crystal  space group  method  volume per atom [Å^3/atom]  measured
C2H6Br3InSe  Pnma, orthorhombic  r2SCAN+rVV10  18  volume = 17.96 Å³/atom (120 K, diffraction)
Ti2TaAl  P4/mmm, tetragonal  r²SCAN  17  -
Ce2O2IBr  P4mm, tetragonal  r2SCAN+U  25  -
moganite-type aluminum orthophosphate  P2/c, monoclinic  r²SCAN  13  volume = 12.82 Å³/atom (300 K, diffraction)
Y4InGa12  Im-3m  r²SCAN  20  -
Cs2SnOS2  C2/m, monoclinic  r2SCAN+rVV10  33  -
Na2ZnGaF8  Cmmm  r²SCAN  12  -
Ti2CoNiPt2Zn2  P-4m2, tetragonal  r²SCAN  14  -
KBa2P5  Cmc21, orthorhombic  r2SCAN+rVV10  27  -
Hf2Zr3Ga3  P63/mcm  r²SCAN  20  -
CuAu6In3  R-3, rhombohedral  r²SCAN  19  -
Ba2Sb2S5  Ima2, orthorhombic  r2SCAN+rVV10  30  -
Ag2Zn3Ga  P-1, triclinic  r²SCAN  16  -
C6H18Cl2MnN18O4  P3, trigonal  r2SCAN+rVV10  9  volume = 9.85 Å³/atom (296 K, diffraction)
YPd6Al  P4/mmm, tetragonal  r²SCAN  16  -
C7H2F4N2O  P21/c, monoclinic  r2SCAN+rVV10  11  -